Simulation summary

YSc₂GaN₄ in No. 12, uniaxial [001] strain of -3.6% by MACE-MPA-0 (machine-learned potential) => volume 12.0 Å³ per atom
PbCaSn₂O₆ in No. 123 by r²SCAN+rVV10 => volume 13.1 Å³ per atom
SnO2 in P3121 by MACE-MPA-0 (machine-learned potential) => volume 19.4 Å³ per atom [measured: SnO2 (P42/mnm): volume = 11.92 Å³/atom (diffraction)]
CdZnTe₂ in No. 115 by PBEsol+U => volume 30.8 Å³ per atom
Zr3TiO8 in Amm2, at 4 GPa by SevenNet-0 (machine-learned potential) => volume 11.1 Å³ per atom
B2 nickel monoaluminide in No. 221 by DFT-r2SCAN => volume 11.7 Å³ per atom [measured: volume = 11.96 Å³/atom (diffraction)]
Hf₂ZrTiS₈ in No. 111, under 7.5 GPa pressure by DFT (LDA) => volume 17.8 Å³ per atom
Ti₄PtNi₃Si₄ in No. 6 by MACE-MPA-0 (machine-learned potential) => volume 13.7 Å³ per atom